PbB$_{2}$ZrO$_{6}$ (No. 148), B$_\text{i}^{×}$, 30-site supercell
functional: hybrid DFT (HSE06)
computed widest band gap in the vicinity of the Fermi level: 3.108 eV
computed HOMO-LUMO energy gap ΔE$_{HL}$: 1.251 eV
total spin moment per cell: 1 μB
largest on-site spin moment: 0.117 μB

ordered YSc$_{0.5}$In$_{0.5}$N$_{2}$ (No. 25), As$_\text{N}$ (next to 3 In, 2 Sc and 1 Y), 1 out of 16
functional: hybrid DFT (HSE06)
computed widest band gap in the vicinity of the Fermi level: 1.139 eV
computed HOMO-LUMO energy gap ΔE$_{HL}$: 1.139 eV

chalcopyrite AgAlTe$_{2}$, As$_\text{Ag}$, 1 out of 8
functional: rev-vdW-DF2
computed widest band gap in the vicinity of the Fermi level: 0.679 eV
computed HOMO-LUMO energy gap ΔE$_{HL}$: 0.679 eV
experiment: undoped AgAlTe2 (I-42d): band gap 2.35 eV

Cd$_{2}$ZnS$_{3}$ (No. 8), V$_\text{S}^{×}$ (site 3 of 6), 36-site supercell
functional: DFT (r2SCAN)
computed widest band gap in the vicinity of the Fermi level: 1.773 eV
computed HOMO-LUMO energy gap ΔE$_{HL}$: 1.773 eV

CdZnTe2 (P1), Mn substituting for Zn (site 3 of 4), 1 in 8
functional: DFT (PBEsol)
computed widest band gap in the vicinity of the Fermi level: 0.804 eV
computed HOMO-LUMO energy gap ΔE$_{HL}$: 0.804 eV

ordered In$_{0.2}$Al$_{0.8}$P$_{0.4}$As$_{0.6}$ (No. 44), Mg$_\text{Al}$ (site 1 of 4), 1 out of 12
functional: hybrid DFT (HSE06)
computed widest band gap in the vicinity of the Fermi level: 1.829 eV
computed HOMO-LUMO energy gap ΔE$_{HL}$: 0.000 eV

MgBeCd$_{2}$Te$_{4}$ (No. 1)
functional: hybrid DFT (HSE06)
computed widest band gap in the vicinity of the Fermi level: 2.213 eV
computed HOMO-LUMO energy gap ΔE$_{HL}$: 2.213 eV

LiTl2SbCl6 (C2/m), Sn substituting for Sb, 1 in 4
functional: RS-DDH
computed widest band gap in the vicinity of the Fermi level: 1.876 eV
computed HOMO-LUMO energy gap ΔE$_{HL}$: 1.726 eV
total spin moment per cell: 1 μB
largest on-site spin moment: 0.365 μB

CaInO$_{2}$Cl (No. 12), V$_\text{In}^{×}$, 30-site supercell
functional: HSE12s
remark: doubtful
computed widest band gap in the vicinity of the Fermi level: 2.304 eV

AlB$_{5}$N$_{6}$ (No. 156), Si$_\text{B}$ (site 3 of 5), doped with 5% silicon
functional: evGW@r²SCAN
remark: doubtful
computed widest band gap in the vicinity of the Fermi level: 1.600 eV

ordered Rb$_{1.5}$Na$_{0.5}$WO$_{4}$ (No. 164)
functional: LC-ωPBE
computed widest band gap in the vicinity of the Fermi level: 11.92 eV
computed HOMO-LUMO energy gap ΔE$_{HL}$: 11.92 eV

CaNi$_{4}$O$_{8}$ (No. 166), S$_\text{O}$ (site 1 of 2), 1 out of 16
functional: hybrid DFT (HSE06)
computed widest band gap in the vicinity of the Fermi level: 1.387 eV
computed HOMO-LUMO energy gap ΔE$_{HL}$: 1.387 eV
total spin moment per cell: 4 μB
largest on-site spin moment: 1.702 μB

ferroelectric orthorhombic ZrO$_{2}$, H$_\text{O}$ (4-fold site), doped with 6.25% hydrogen
functional: TPSS
computed widest band gap in the vicinity of the Fermi level: 3.151 eV
computed HOMO-LUMO energy gap ΔE$_{HL}$: 0.084 eV
experiment: undoped ZrO2 (phase not stated): band gap 5.8 eV (indirect)

IrPTe (No. 61)
functional: DFT (r2SCAN)
computed widest band gap in the vicinity of the Fermi level: 1.054 eV
computed HOMO-LUMO energy gap ΔE$_{HL}$: 1.054 eV

ordered Mg$_{0.25}$Cd$_{0.25}$Zn$_{0.5}$Se (No. 121)
functional: GW (G₀W₀@PBEsol)
computed widest band gap in the vicinity of the Fermi level: 2.065 eV
computed HOMO-LUMO energy gap ΔE$_{HL}$: 2.065 eV

SrSc$_{2}$O$_{4}$ (No. 63), Bi$_\text{Sc}$, 1 out of 12
functional: LDA (VWN)
computed widest band gap in the vicinity of the Fermi level: 2.043 eV
computed HOMO-LUMO energy gap ΔE$_{HL}$: 2.043 eV

SrAg$_{2}$Te$_{2}$ (No. 164), Sr$_\text{i}^{×}$, 45-site supercell
functional: v2-sregTM
computed widest band gap in the vicinity of the Fermi level: 0.988 eV
computed HOMO-LUMO energy gap ΔE$_{HL}$: 0.000 eV

LiSc$_{2}$TaO$_{6}$ (No. 146)
functional: hybrid DFT (HSE06)
computed widest band gap in the vicinity of the Fermi level: 6.005 eV
computed HOMO-LUMO energy gap ΔE$_{HL}$: 6.005 eV

Cr3AgO8 (P-1), neutral Cu interstitial, 36-atom cell
functional: r²SCAN+rVV10
computed widest band gap in the vicinity of the Fermi level: 0.544 eV
computed HOMO-LUMO energy gap ΔE$_{HL}$: 0.000 eV

LiNbO3-type LiUO$_{3}$, Na$_\text{Li}$, 1 out of 8
functional: M05-2X
remark: doubtful
computed widest band gap in the vicinity of the Fermi level: 7.909 eV

ordered In$_{0.2}$Ga$_{0.8}$As$_{0.4}$Sb$_{0.6}$ (No. 119)
functional: hybrid DFT (HSE06)
computed widest band gap in the vicinity of the Fermi level: 0.405 eV
computed HOMO-LUMO energy gap ΔE$_{HL}$: 0.405 eV

α-Cu$_{3}$V$_{2}$O$_{8}$ (No. 2)
functional: GW (G₀W₀@r²SCAN)
computed widest band gap in the vicinity of the Fermi level: 2.523 eV
computed HOMO-LUMO energy gap ΔE$_{HL}$: 2.523 eV
experiment: band gap 2.18 eV (powder, diffuse reflectance)

ordered In$_{0.5}$Ga$_{0.5}$N (No. 9)
functional: DFT (r2SCAN)
computed widest band gap in the vicinity of the Fermi level: 0.860 eV
computed HOMO-LUMO energy gap ΔE$_{HL}$: 0.860 eV
experiment: In0.5Ga0.5N (alloy, wurtzite, P63mc): band gap 1.75 eV (film, 295 K, optical absorption)

ZnO
functional: DFT-LDA
computed widest band gap in the vicinity of the Fermi level: 1.053 eV
computed HOMO-LUMO energy gap ΔE$_{HL}$: 1.053 eV
experiment: band gap 3.25 eV